Within DFT-r2SCAN, LiNbO2 (P63/mmc) (-2% biaxial strain in the (10-10) plane) is found to have a total energy per atom referenced to zero strain of 9.251 meV per atom and a half-trace of the in-plane stress tensor (compression negative) of -8.098 GPa.

Fe2Ga2S5 (#164) (-1.2% [11-20] uniaxial strain) was studied in r²SCAN+rVV10 (remark: not the ground state), where its net magnetic moment μ equals 0.89 μB/atom.

SrLaCu2P2 (#164) was studied in SOGGA, where its cell volume per atom equals 19.5 A^3/atom.

V3S5Se (#156) (lattice fixed to that of Mo3S5Se) was studied in r²SCAN+D3(BJ), where its mean nearest-neighbour distance equals 2.368 Å and its ⟨d_NN⟩ (V site, 6-fold coordination) equals 2.376 Å.

Within PET-MAD-S 1.6 (machine-learned potential), RbNS3 (#160) (remark: without LO-TO splitting) is found to have a highest-frequency Γ mode without LO–TO splitting of 836 1/cm.

Within DFT-PBEsol, TaNbMo4 (#164) (remark: without LO-TO splitting) is found to have a highest-frequency Γ mode without LO–TO splitting of 258 1/cm.

Within GLLB-SC, SnO (#31) is found to have a calculated bandgap of 2.57 eV. Experimentally, SnO (P4/nmm) has a band gap of 0.7 eV.

AgAlS2 (R-3m) was studied in SOGGA, where its cell volume per atom equals 19.0 A^3/atom. As measured, AgAlS2 (P3m1) has a volume of 18.14 Å³/atom (diffraction).